HfFeAg4 [#216] was studied in AM05 (remark: doubtful: it includes the strain energy of another functional's geometry), where its formation enthalpy equals 0.38 eV per atom. Fe3CuBi2Sb2Te4 [#6] (1 + 1 superlattice) was studied in r2SCAN (remark: not the ground state), where its D_calc equals 6.362 g/cm³, its avg. NN distance rNN equals 2.590 Å, its lattice parameter a equals 6.269 Å, its unit cell dimension b equals 4.395 Å, its lattice constant c equals 13.29 Å and its conventional unit-cell parameter β equals 90.11 °. Ir2Co3Ni3 [#31] (2 + 2 superlattice) was studied in HSE12s, where its net magnetic moment μ equals 1.38 Bohr magnetons per atom. Pd4Si [#65] was studied in LDA, where its mean density of states in a window of roughly ±0.4 eV centred on EF equals 0.486 states/eV per atom. RbKCu2C4 [#115] (1 + 1 superlattice) was studied in LDA (remark: doubtful: it relaxed to a cell whose proportions differ from the given one's by over 8%), where its atomic volume equals 21.2 Å^3/atom. Within PBEsol, Mg2TiGeO6 [Amm2] (2 + 2 superlattice) is found to have an atomic volume of 9.4 Å^3/atom. Within MS0, Ta4FeP [#124] is found to have a theoretical band gap Eg of 0.00 eV. Within PBEsol, Zr2HfTiSi4 [P21] (2 + 2 superlattice) is found to have a formation enthalpy of -0.93 eV per atom. ErIrGe3 [#107] was studied in PBEsol+SOC, where its mean density of states in a window of roughly ±0.4 eV centred on EF equals 1.184 states/eV per atom, its maximum local spin moment equals 2.297 μ_B and its maximum on-site orbital magnetic moment (absolute value) equals 3.622 μ_B. Within MACE-MPA-0 (machine-learned potential), MgPb2SnSe4 [#12] is found to have a Hill-averaged shear modulus GH of 20.77 GPa, an E_Hill of 54.24 GPa, a Poisson's ratio (Voigt–Reuss–Hill average) of 0.306, a polycrystalline longitudinal elastic wave velocity vl of 3.343 km s⁻¹, a transverse acoustic velocity vT in polycrystalline form of 1.769 km s⁻¹ and an elastic Debye temperature θD of 195.5 K. Within LDA, TaCo2 [#227] is found to have a net magnetic moment μ of 0.00 Bohr magnetons per atom. Sr2Pt6BC [#99] (1 + 1 superlattice) was studied in PET-OMAD-S (machine-learned potential), where its bulk modulus K equals 164 GPa. Within PBEsol, SnS2 [I-42d] is found to have an atomic volume of 27.5 Å^3/atom. Within QSGW, ZrO2 [P42/nmc] is found to have a theoretical band gap Eg of 6.76 eV. In the lab, it shows a band gap of 5.8 eV (tetragonal). NbZn2Tl [#123] was studied in SevenNet-l3i5 (machine-learned potential), where its formation enthalpy equals 0.10 eV per atom. Within PBEsol, HfIr [#123] is found to have a formation enthalpy of -0.90 eV per atom. Experiment gives HfIr (phase not stated) a formation enthalpy of -196.1 kJ/mol, or -1.016 eV/atom (crystal structure not reported). Zr4CoRh [#129] (2 + 2 superlattice) was studied in r2SCAN, where its net magnetic moment μ equals 0.23 Bohr magnetons per atom. Within r2SCAN, Fe2CoPdNi4 [P4/mmm] (1 + 1 superlattice) is found to have a formation enthalpy of -0.10 eV per atom. Within PET-OMAD-S (machine-learned potential), Ta4VW [#47] (1 + 1 superlattice) is found to have a formation enthalpy of -0.02 eV per atom. SrCaAgMg [#6] (1 + 1 superlattice) was studied in r2SCAN+D3(BJ), where its atomic volume equals 31.8 Å^3/atom. TlRbLi2Se2 [P4mm] was studied in PBEsol, where its formation enthalpy equals -0.99 eV per atom. V6AlGa [#200] (1 + 1 superlattice) was studied in HSE06 (remark: doubtful), where its net magnetic moment μ equals 0.50 Bohr magnetons per atom. YBiO3 [#156] (1 + 1 superlattice) was studied in BLYP, where its bulk modulus K equals 119 GPa. Within PET-OMat-S (machine-learned potential), HfZr3Ti3In [#187] (1 + 1 superlattice) is found to have an atomic volume of 20.8 Å^3/atom. Within PBEsol, Zr2Fe [I4/mmm] is found to have an atomic volume of 17.5 Å^3/atom. Measurements on Zr2Fe (I4/mcm) find a volume of 19.01 Å³/atom (diffraction). NbNiGe [#62] was studied in MS-PBEl, where its mean density of states in a window of roughly ±0.4 eV centred on EF equals 0.599 states/eV per atom. A free-standing 2D crystal of SiS2 was studied in rVV10, where its theoretical minimum direct band gap equals 1.924 eV. Within MACE-MPA-0 (machine-learned potential), TiIrRh [#13] (2 + 2 superlattice) is found to have a bulk modulus K of 236 GPa. CuO [#131] was studied in r2SCAN, where its bulk modulus K equals 166 GPa. Ta2WFe [#123] was studied in EAM (force field), where its Hill-averaged shear modulus GH equals 76.48 GPa, its E_Hill equals 201.6 GPa, its elastic stiffness constant C11 equals 246.8 GPa, its elastic stiffness constant C12 equals 153.8 GPa, its elastic stiffness constant C13 equals 146.7 GPa and its elastic stiffness constant C33 equals 270.4 GPa. BaMg2CuIn [#107] was studied in vdW-DF2 (remark: doubtful: it includes the strain energy of another functional's geometry), where its formation enthalpy equals -0.21 eV per atom. Within r2SCAN+D3(BJ), a free-standing 2D crystal of VSe2H (two layers, turned 180°, Se over H) is found to have an E_vac − E_CBM of 4.44 eV.